DFT results

Q: What does PET-OMAD-S (machine-learned potential) give for Cs2AgInBr3Cl3 (Cmcm)?
A: The volume per atom is 30 Å3/atom.

Q: What does AM05 give for CoNiC2 (P4/mmm, #123)?
A: The volume per atom is 8 Å3/atom.

Q: What does GGA-PBEsol give for Nb2S5 (I4/mmm) (at 2 GPa)?
A: The density of electronic states g(E) within roughly 0.2 eV on either side of the Fermi level is 0.424 states/eV per atom.

Experimentally, CoFe (Pm-3m) has a volume of 11.66 Å³/atom (diffraction).
Task: estimate the PET-OMat-S (machine-learned potential) result for CoFe (R-3m, #166).
Answer: volume per atom 11 Å3/atom

Task: estimate the PET-OMAD-S (machine-learned potential) result for Cd4BeSe2Te3 (Imm2, #44) (remark: without LO-TO splitting).
Answer: ω_max(Γ) 439 cm-1

Q: What does MACE-MPA-0 (machine-learned potential) give for CrNbC2 (P-6m2)?
A: The frequency of the lowest Γ-point optical mode (negative values denote imaginary frequencies) is 178.7 cm-1.

Task: estimate the PET-OMat-S (machine-learned potential) result for Ta2CrCN2 (P-6m2, #187).
Answer: frequency of the lowest Γ-point optical mode (negative values denote imaginary frequencies) 111.5 cm-1

Task: estimate the RPBE result for PbCd2S3 (Cc) (Cc order).
Answer: ΔHf -0.5 eV/atom

Task: estimate the GGA-PBEsol result for AgNiZn (P-62m, #189).
Answer: ΔHf 0.1 eV/atom

Task: estimate the GGA-PBEsol result for Cd5SeTe4 (R3m) (+0.8% biaxial strain in the (0001) plane).
Answer: a 4.574 angstrom, cell length c 55.11 angstrom, theoretical density 5.745 g/cm³, mean nearest-neighbour distance 2.766 angstrom, minimum first-shell distance around Te 2.805 angstrom and maximum first-shell bond length around tellurium 2.819 angstrom

Task: estimate the GGA-PBEsol result for Sr3SnTi2O9 (Cmmm, #65) ((001) in-plane biaxial strain of +2.4%).
Answer: a 5.718 angstrom, lattice constant b 17.16 angstrom, cell length c 3.910 angstrom, theoretical density 5.377 g/cm³, mean nearest-neighbour distance 2.120 angstrom and minimum first-shell distance around Ti 1.956 angstrom

Task: estimate the PET-MAD-S 1.6+D3(BJ) (machine-learned potential) result for Hf2ZrTiO8 (C222, #21) (under biaxial strain of +1.5% in the (001) plane, other dimensions fixed).
Answer: frequency of the lowest Γ-point optical mode (negative values denote imaginary frequencies) 102.5 cm-1